## strontium magnesium fluoride (SrMgF₄) (#4)
rev-vdW-DF2 results
a-axis lattice constant: 7.525 angstrom
lattice parameter b: 16.983 angstrom
lattice parameter c: 7.828 angstrom
crystallographic angle β: 104.95 degrees

## antifluorite rubidium sulphide (#225)
DFT-PBEsol results
a-axis lattice constant: 7.676 angstrom
measured: a = 7.64 Å (CaF2 type (C1))

## α-beryllium hydride (#72)
SCAN results
a-axis lattice constant: 4.089 angstrom
lattice parameter b: 8.928 angstrom
lattice parameter c: 7.610 angstrom
measured: a = 4.16, b = 9.082, c = 7.707 Å (diffraction, on the paper's own axes)

## BaFe2Se3 (Pnma)
optB88-vdW results
a-axis lattice constant: 11.745 angstrom
lattice parameter b: 5.383 angstrom
lattice parameter c: 9.120 angstrom
measured: a = 11.883, b = 5.414, c = 9.141 Å (5 K, diffraction, on the paper's own axes)

## KPb2Cl5 (P21/c)
LAK results
a-axis lattice constant: 8.904 angstrom
lattice parameter b: 8.046 angstrom
lattice parameter c: 12.715 angstrom
crystallographic angle β: 90.04 degrees

## NiWO4 (P2/c)
DFT-r2SCAN results
a-axis lattice constant: 4.587 angstrom
lattice parameter b: 5.663 angstrom
lattice parameter c: 4.907 angstrom
crystallographic angle β: 89.87 degrees
measured: a = 4.6, b = 5.666, c = 4.912 Å (powder X-ray diffraction, on the paper's own axes)

## Ag₂In₂GeSe₆ (#9)
DFT-PBE results
a-axis lattice constant: 13.034 angstrom
lattice parameter b: 7.687 angstrom
lattice parameter c: 12.952 angstrom
crystallographic angle β: 109.40 degrees
measured: a = 12.692, b = 7.492, c = 12.644 Å (on the paper's own axes)

## rock-salt CaTe (Fm-3m)
HSEsol results
a-axis lattice constant: 6.319 angstrom
measured: a = 6.34 Å (rock-salt, 298 K)